DFT results

## Ac₄N₂Te₃ in C2/m
r²SCAN results
computed minimum direct energy gap: 1.600 eV

## YGaF6 in Fm-3m
SCAN results
computed minimum direct energy gap: 7.401 eV

## BiGaO₃ in Cm, (001) in-plane biaxial strain of +2%, no out-of-plane cell relaxation
AM05 results
computed minimum direct energy gap: 3.084 eV

## Cd₂Zn₃Te₅ in I-4m2, strained +3.6% in shear between [100] and [001]
HSE results
computed minimum direct energy gap: 1.724 eV
E(ε) − E(0): 3.308 meV/atom
tangential stress: 0.936 GPa
measured: Cd0.4Zn0.6Te (alloy, zinc blende, F-43m): optical gap = 1.7 eV (film, direct; thermally evaporated, annealed at 400 C in Ar, UV-VIS-NIR spectroscopy)

## MgZrN₂ in R-3m, (0001) in-plane biaxial strain of -1%
GW (G₀W₀@r2SCAN) results
computed minimum direct energy gap: 2.908 eV

## monoclinic HfO₂ in P2₁/c
SCAN results
computed minimum direct energy gap: 4.588 eV
measured: smallest direct gap = 5.61 eV (monoclinic, powder, 300 K, diffuse reflectance)

## MgBe₃S₂Te₂ in R3m
HSE results
computed minimum direct energy gap: 1.769 eV
direction-averaged hole mass mh (harmonic mean): 0.393 m_e

## InAlZnO₄ in R3m
r²SCAN results
computed minimum direct energy gap: 2.400 eV